{"formula": "zinc-blende SnGe(110) surface", "case": "4.3 Å film, hydrogen-capped", "xc": "PBEsol", "ionization energy [eV]": 4.88}
{"formula": "MgBe2As2", "sg": "P-3m1", "case": "(11-20) surface, 15.1 Å film", "xc": "r2SCAN", "ionization energy [eV]": 4.62}
{"formula": "Li2FCl(11-20) surface", "sg": "P3m1, trigonal", "case": "14.2 Å film", "xc": "r2SCAN", "ionization energy [eV]": 7.68}
{"formula": "GeP", "sg": "C2/m", "case": "sheet, 1 layer", "xc": "PBE0@PBE", "ionization energy [eV]": 6.28}
{"formula": "Rh2O3", "sg": "R-3c", "case": "(0001) surface, 9.2 Å film", "xc": "PBE0@PBE", "ionization energy [eV]": 6.43}
{"formula": "InAl2AsSb2(11-20) surface", "sg": "P3m1, trigonal", "case": "6.6 Å film", "xc": "HSE06", "ionization energy [eV]": 5.35}
{"formula": "In3GaSe3S", "sg": "Pm, monoclinic", "case": "ultrathin sheet, 1 layer", "xc": "LDA", "ionization energy [eV]": 6.00}
{"formula": "KSbS2(001) surface", "sg": "C2/c, monoclinic", "case": "5.9 Å film", "xc": "r²SCAN+rVV10", "ionization energy [eV]": 5.08}
{"formula": "In3GaAlP5", "sg": "Imm2", "case": "(010) surface, 8.1 Å film", "xc": "rev-vdW-DF2", "ionization energy [eV]": 5.47}
{"formula": "chalcopyrite CuInS2", "sg": "I-42d", "case": "(110) surface, 3.9 Å film", "xc": "PBE", "ionization energy [eV]": 5.39, "measured": "CuInS2 (I-42d): ionisation energy 5.05 eV"}
{"formula": "MoSBr", "sg": "F-43m", "case": "(001) surface, 10.1 Å film", "xc": "PBE", "ionization energy [eV]": 4.95}
{"formula": "rutile SnO2", "sg": "P42/mnm", "case": "(100) surface, 9.7 Å film", "xc": "PBE", "ionization energy [eV]": 8.00, "measured": "SnO2 (P42/mnm): ionisation energy 8.6 eV"}
{"formula": "BiSbSe2Te", "sg": "R3m, rhombohedral", "case": "ultrathin sheet, 2 layers", "xc": "LDA", "ionization energy [eV]": 5.55}
{"formula": "vanadyl molybdate", "sg": "P4/n, tetragonal", "case": "ultrathin sheet, 1 layer", "xc": "rVV10", "ionization energy [eV]": 5.91}
{"formula": "calcium hydride chloride(11-20) surface", "sg": "P63/mmc, hexagonal", "case": "5.8 Å film", "xc": "PW91", "ionization energy [eV]": 4.33}
{"formula": "sphalerite zinc(II) selenide(110) surface", "case": "10.0 Å film", "xc": "HSE06@PBE", "ionization energy [eV]": 6.35, "measured": "ionisation energy 6.82 eV ((110) face, photothreshold)"}
{"formula": "2H-WSSe", "case": "ultrathin sheet, 1 layer", "xc": "HSE06", "remark": "doubtful", "ionization energy [eV]": 5.47}
{"formula": "wurtzite AlP", "sg": "P63mc", "case": "(11-20) surface, 7.7 Å film", "xc": "LDA", "ionization energy [eV]": 6.03}
{"formula": "rubidium germanium chloride(100) surface", "sg": "P21/m, monoclinic", "case": "21.9 Å film", "xc": "PBE", "ionization energy [eV]": 5.78}
{"formula": "GaBP2(11-20) surface", "sg": "P3m1, trigonal", "case": "3.5 Å film", "xc": "LDA", "ionization energy [eV]": 5.66}
{"formula": "perovskite barium zirconium sulfide(100) surface", "sg": "Pnma, orthorhombic", "case": "14.2 Å film", "xc": "vdW-DF-cx", "ionization energy [eV]": 6.03}
{"formula": "Hg3AsSe3SI", "sg": "P63mc, hexagonal", "case": "ultrathin sheet, 2 layers", "xc": "PBEsol+D3(BJ)", "remark": "doubtful", "ionization energy [eV]": 5.27}
{"formula": "LaLuO3", "sg": "P3m1", "case": "(11-20) surface, 7.5 Å film", "xc": "HSE06", "ionization energy [eV]": 5.11}
{"formula": "B1 table salt(110) surface", "case": "4.0 Å film", "xc": "PBE", "ionization energy [eV]": 6.59, "measured": "NaCl (Fm-3m): ionisation energy 9 eV"}
{"formula": "InGaPAs(11-20) surface", "sg": "R3m, rhombohedral", "case": "8.1 Å film", "xc": "WC", "ionization energy [eV]": 5.03}
{"formula": "Cd2ZnS3(11-20) surface", "sg": "P3m1, trigonal", "case": "6.1 Å film", "xc": "HSE06+D3(BJ)", "ionization energy [eV]": 6.60}
{"formula": "InBP2(11-20) surface", "sg": "R3m, rhombohedral", "case": "9.1 Å film", "xc": "r²SCAN+SOC", "ionization energy [eV]": 4.87}
{"formula": "Ba3GaN3", "case": "film, in (0001) orientation,, about 8 Å thick (on the ordered crystal's own axes), with Sc for the outermost Ga", "xc": "PBE", "ionization energy [eV]": 2.38}
{"formula": "zirconium nitride chloride", "case": "substitutional iodine impurity at the chlorine site in a sheet, 1 in 8", "xc": "PBEsol", "remark": "doubtful", "ionization energy [eV]": 6.38}
{"formula": "wurtzite cadmium(II) sulfide(11-20) surface", "case": "4.2 Å film", "xc": "PBE", "ionization energy [eV]": 6.16, "measured": "CdS (P63mc): ionisation energy 7.26 eV (photoemission)"}
{"formula": "boron phosphide(11-20) surface", "sg": "R-3m, rhombohedral", "case": "9.7 Å film", "xc": "HSE06", "ionization energy [eV]": 5.81}
{"formula": "Zr2Se3S", "sg": "Cm, monoclinic", "case": "ultrathin sheet, 1 layer", "xc": "LDA", "ionization energy [eV]": 5.78}